Simulation summary

Compound  Space group  System  experiment  Functional  Remark  Result
Li3PuO4  I4/mmm  -  -  PBEsol+U  -  largest on-site spin moment 3.578 μ_B
BS  Fmm2  on the lattice of BSe  unstrained BS (rhombohedral layered r-BS, R-3m): band gap = 3.1 eV (powder, 300 K, UV-visible absorption spectroscopy)  r²SCAN+D4  -  calculated electronic band gap 1.9 eV
MoW5Ta  Fmm2  (001)-plane biaxial strain: -4.5%  -  EAM (force field)  -  elastic strain energy 120.2 meV atom⁻¹; average in-plane stress (σxx + σyy)/2 (tensile > 0) -28.83 GPa
Cu2CaO3  Pmmn  (001)-plane biaxial strain: +1%  -  DFT (r2SCAN)  -  largest O–ligand distance in the first coordination shell 2.060 Å; εzz (z normal to the (001) plane) -1.137 %
Al2In3PSb4  Cm  -  -  DFT (r2SCAN)  -  average volume per atom 30 Å3/atom
LaMn2SiGeC  P4mm  -  -  DFT-PBEsol  -  transverse sound velocity vt of the polycrystalline aggregate 4.017 km s⁻¹; Debye characteristic temperature from elastic data 550.0 K
In3Co2Ni6Pd  P3m1  -  -  PET-OMat-S (machine-learned potential)  without LO-TO splitting  highest optical phonon frequency at Γ 250 cm-1
Al2GaPdIr2Ta3  Amm2  -  -  DFT (LDA)  -  electronic DOS in a window of about ±0.2 eV centered on the Fermi energy 0.465 states/eV per atom
Nb2Na3S11  C2/c  -  -  DFT (r2SCAN)  -  harmonic mean of the directional hole effective masses 1.971 mₑ
Cu4Hg2SiGeS4Se4  P1  -  -  hybrid DFT (HSE06)  -  a 6.675 Å; b lattice parameter 6.735 Å; unit cell dimension c 7.971 Å; density ρ 5.821 g/cc; average nearest-neighbor distance 2.306 Å; distance from mercury to the closest atom in its first coordination shell 2.574 Å
In4AuCoLa12  P-62m  -  -  PET-OMat-S (machine-learned potential)  without LO-TO splitting  highest optical phonon frequency at Γ 134 cm-1
TiP  Fm-3m  -  -  rSCAN  -  average volume per atom 15 Å3/atom
Nb3Co  P4/mmm  -  -  DFT-PBEsol  -  average volume per atom 16 Å3/atom
GaLu4Mg3  P4/mmm  -  -  DFT (r2SCAN)  -  a 3.645 Å; unit cell dimension c 14.65 Å; density ρ 7.188 g/cc; average nearest-neighbor distance 3.139 Å
Cd3Mg5Se4Te4  R3m  -  -  DFT (r2SCAN)  -  density ρ 4.358 g/cc; average nearest-neighbor distance 2.669 Å; a 4.420 Å; unit cell dimension c 86.80 Å; Mg-site bond length averaged over the 4 nearest neighbours 2.693 Å
Cr3Ta4C7  R3  moments aligned ↑↑↓  -  DFT (r2SCAN)  -  electronic DOS in a window of about ±0.4 eV centered on the Fermi energy 0.272 states/eV per atom; spin polarization P close to the Fermi level -19.68 %; largest on-site spin moment 2.497 μ_B
AuBa2N  Cmcm  -  -  DFT (r2SCAN)  -  average volume per atom 27 Å3/atom
Ga2Nb6C  I4/mmm  -  -  DFT-PBEsol  -  electronic DOS in a window of about ±0.2 eV centered on the Fermi energy 0.657 states/eV per atom
ZrMgLiNaSe4  P2/m  -1.5% uniaxial strain parallel to [100]  -  DFT-PBEsol  -  average volume per atom 21 Å3/atom
tin  Cmcm  (001)-plane biaxial strain: -1.5%  unstrained Sn (I41/amd): volume = 27.06 Å³/atom (298 K, diffraction)  GFN1-xTB (tight binding)  -  average volume per atom 37 Å3/atom
InGa5AsSb5  P3m1  -  -  rSCAN  doubtful: it includes the strain energy of another functional's geometry  ΔEf -0.3 eV per atom
SrAu2In2  P4/nmm  -  -  DFT-PBEsol  -  ΔEf -0.5 eV per atom
Pd5Lu2B4  Fmmm  -  -  r²SCAN+SOC  -  average volume per atom 13 Å3/atom
Fe7CaO12  Im-3  using the CaZn7O12 cell parameters  -  DFT-PBEsol  -  electronic DOS in a window of about ±0.4 eV centered on the Fermi energy 0.977 states/eV per atom; spin polarization P close to the Fermi level -65.90 %; largest on-site spin moment 2.820 μ_B
AgSeO3  P21/m  using the AgTeO3 cell parameters  -  DFT-PBEsol  doubtful  CBM effective mass 1.68 mₑ
2H-tantalum disulfide  P63/mmc  ε = +2.4% along [1-100], all other strain components zero  -  rVV10  -  electronic DOS in a window of about ±0.2 eV centered on the Fermi energy 0.861 states/eV per atom; elastic strain energy 6.710 meV atom⁻¹; stress along the uniaxial loading direction (positive for tension) 4.271 GPa
RhBaO6Br  P312  -  -  MACE-MPA-0 (machine-learned potential)  -  min. optical phonon freq. at Γ (imag. as negative) -114.7 cm-1
BaYMn4P4  P4/mmm  at 6 GPa  -  DFT-PBEsol  -  electronic DOS in a window of about ±0.2 eV centered on the Fermi energy 0.746 states/eV per atom; spin polarization P close to the Fermi level -28.91 %; largest on-site spin moment 1.312 μ_B; E_MAE (easy axis > 0) 0.086 meV atom⁻¹; MAE per unit volume (positive for easy-axis anisotropy) 0.913 MJ/m³; atomic orbital magnetic moment (most magnetic element) 0.013 μ_B
ScAl5B2N8  P3m1  -  -  TM  -  average volume per atom 10 Å3/atom
Cu5Mn  Amm2  -  -  PET-OMat-S (machine-learned potential)  not the ground state  min. optical phonon freq. at Γ (imag. as negative) 94.37 cm-1
Nb2GeO6  C2/c  using the Nb2SnO6 cell parameters  -  DFT-PBEsol  -  calculated smallest valence-to-conduction band gap at the same k-point 1.905 eV
NaYCo4O8  F-43m  -3% biaxial strain in the (001) plane, other dimensions held  -  PET-OMat-S (machine-learned potential)  -  elastic strain energy 21.28 meV atom⁻¹; average in-plane stress (σxx + σyy)/2 (tensile > 0) -11.52 GPa